crystal	symmetry	system	functional	result	experimental value
vacancy-ordered double perovskite cesium hexachlorostannate	-	-	GW (G₀W₀@PBE)	theoretical direct band gap 5.151 eV	optical gap = 4.4 eV (cubic vacancy-ordered perovskite, powder, optical absorption)
BePb5S4Te2	No. 156	-	HSEsol	theoretical direct band gap 1.535 eV	-
C4O2S4	No. 14	pressurized to 1.5 GPa	HISS	theoretical direct band gap 3.841 eV; hole conductivity effective mass (directional harmonic mean) 2.927 mₑ	-
K3SeF	No. 221	in the K3TeF lattice	PBEsol+D3(BJ)	theoretical direct band gap 2.216 eV	-
zinc aluminum selenide	No. 166	-	r²SCAN+D3(BJ)	theoretical direct band gap 1.686 eV	ZnAl2Se4 (I-4): band gap = 3.52 eV (at 13 K, by optical spectroscopy, on a single crystal)
IBrCl2	No. 2	-	HISS+SOC	theoretical direct band gap 2.961 eV; hole conductivity effective mass (directional harmonic mean) 2.187 mₑ	-
C6H6N2O4S	No. 9	-	M06-HF	theoretical direct band gap 9.534 eV	-
germanium dioxide	No. 12	-0.5% axial strain in the [001] direction	hybrid DFT (HSE06)	theoretical direct band gap 5.611 eV; strain energy 0.040 meV atom⁻¹; longitudinal stress in uniaxial tension (+) or compression (−) -0.113 GPa	unstrained GeO2 (rutile, P42/mnm): band gap = 4.68 eV